ZrMnRhGe [F-43m] by BEEF-vdW -> volume 15.0 Å³/atom
tin sesquiselenide [R-3m, rhombohedral] by r2SCAN+rVV10 -> volume 26.9 Å³/atom
LaScH2ClI3 [P3m1, trigonal] by HSE06+D3 -> volume 25.6 Å³/atom
Ba3MnSb2O6 [P-3m1, trigonal], at 6 GPa by PET-OMat-S (machine-learned potential) -> volume 17.0 Å³/atom
In6AlP5Sb2 [R3m, rhombohedral] by MACE-MPA-0+D3(BJ) (machine-learned potential) -> volume 27.2 Å³/atom
CdBi2O6 [P-31m, trigonal] by LAK -> volume 14.6 Å³/atom [experiment: CdBi2O6 (P321): volume = 13.93 Å³/atom (diffraction)]
Cu2HgPbS2Se2 [Fmm2, orthorhombic] by r2SCAN -> volume 23.8 Å³/atom
Y2Ag5Si2 [P4/mmm] by rev-vdW-DF2 -> volume 19.2 Å³/atom
Tl2PBi [I-42d, tetragonal] by PBEsol -> volume 33.1 Å³/atom
Sn4Cd2S3Te3 [P3m1, trigonal] by PBEsol -> volume 25.9 Å³/atom
La5As4Sb [I4/mmm, tetragonal], +1.5% biaxial strain in the (001) plane by PBEsol -> volume 30.3 Å³/atom
Mn3Co4Pt [P-4m2, tetragonal] by PBEsol (remark: doubtful) -> volume 11.4 Å³/atom
chalcostibite copper antimony disulphide [Pnma, orthorhombic] by PBEsol -> volume 20.0 Å³/atom [experiment: volume = 20.70 Å³/atom (diffraction)]
Au8Zn2Sn [C2/m, monoclinic] by r2SCAN -> volume 17.6 Å³/atom
O1-nickel(IV) oxide [P-3m1, trigonal], +1.6% uniaxial strain along [1-100] by optB88-vdW (remark: doubtful: it relaxed to a cell whose proportions differ from the given one's by over 8%) -> volume 10.0 Å³/atom
Ba3Y2MoO9 [P-3m1] by PBEsol -> volume 15.2 Å³/atom
Sc2Co2Ge3 [Cmcm, orthorhombic] by PBEsol -> volume 15.2 Å³/atom
Sn2PtS3Se3 [P3m1, trigonal], at 4.5 GPa by CHGNet 0.3.0+D3(BJ) (machine-learned potential) -> volume 20.1 Å³/atom
In2AlGaS4 [C2, monoclinic], at 6 GPa by r2SCAN (remark: doubtful: the cell's symmetry or starting geometry may have kept it from a lower structure) -> volume 20.5 Å³/atom
Ca3RhO6 [Fm-3m] by SCAN -> volume 13.2 Å³/atom
Hf2ScN [P63/mmc], -1.5% biaxial strain in the (10-10) plane by r2SCAN -> volume 17.2 Å³/atom
Mg2Al2ZnS6 [C2/m, monoclinic] by PET-OMat-S (machine-learned potential) -> volume 18.2 Å³/atom
Al4As3Sb [R3m, rhombohedral] by r2SCAN -> volume 24.5 Å³/atom
Rb2LiAuH6 [I4/mmm, tetragonal], +1% uniaxial strain along [100] by r2SCAN -> volume 16.0 Å³/atom
S [C2/m] by r2SCAN+D3(BJ) -> volume 23.6 Å³/atom [experiment: S (Fddd): volume = 25.52 Å³/atom (diffraction)]
ScVSb [I4/mmm] by HSE06 -> volume 19.2 Å³/atom
In3Al2P4As [Imm2] by mBEEF -> volume 23.9 Å³/atom
Hf3ZrFe4 [P4/mmm, tetragonal] by SevenNet-0 (machine-learned potential) -> volume 15.8 Å³/atom
CaCu2S2 [P-3m1, trigonal] by PBEsol -> volume 16.7 Å³/atom
Mn2Ir4InAl [P4/mmm, tetragonal] by r2SCAN -> volume 14.5 Å³/atom
BaNa2GeSSe3 [P1, triclinic] by SevenNet-l3i5+D3(BJ) (machine-learned potential) -> volume 25.7 Å³/atom
Ba3SrNi4O8 [Imm2, orthorhombic], -0.5% uniaxial strain along [001] by rigid-ion Morse (force field) (remark: doubtful: it relaxed to a cell whose proportions differ from the given one's by over 8%) -> volume 16.7 Å³/atom